Computed values

C15 HfMo₂ by PBEsol → mean atomic volume 17.5 Å³ per atom [measured: volume 18.13 Å³/atom (diffraction)]
chalcopyrite copper indium telluride, r2SCAN+rVV10 optimized structure by HSE06 with spin-orbit coupling → calculated VBM–CBM gap 0.77 eV [measured: band gap 0.96 eV (approximate)]
tetragonal cerium dicarbide [I4/mmm] by PBE → net magnetization 0.00 μB/atom
orthorhombic Ba₂BiInS₅ [Cmc2₁] by BLYP → formation energy per atom -1.31 eV per atom
NaCl-type thulium arsenide, r2SCAN-optimized structure by PBEsol-1/2 (remark: 4f levels left out) → calculated minimum direct energy gap 1.50 eV
cubic perovskite thallium manganese chloride by B3LYP → compression modulus 32 GPa
monoclinic CuNb₃O₈ [P2₁/c] by r2SCANh → formation energy per atom -2.59 eV per atom
orthorhombic NdScO₃ (neodymium scandate) [Pnma] by revPBE → high-frequency dielectric constant 4.87
α-lanthanum sesquisulfide by MS2 → unit cell dimension a 7.578 angstrom, b 4.144 angstrom, c-axis length 15.829 angstrom [measured: a = 7.66, b = 4.22, c = 15.95 Å (diffraction, on the paper's own axes)]
orthorhombic Tb₄GaSbS₉ [Aea2], r2SCAN-optimized structure by LC-ωPBE (remark: 4f levels left out) → calculated VBM–CBM gap 7.91 eV [measured: band gap 2.44 eV (orthorhombic)]
cubic cobalt(II) oxide [Fm3̄m] by PBE+U (remark: the mean of the levels into which its lower symmetry splits it) → Γ-point TO mode frequency 311 cm-1 [measured: zone-centre TO phonon 349 cm⁻¹ (infrared)]
hexagonal Pr₃Ga₃Ge₂O₁₀S₃ [P6̄2c] by r2SCAN+rVV10 → mean atomic volume 15.4 Å³ per atom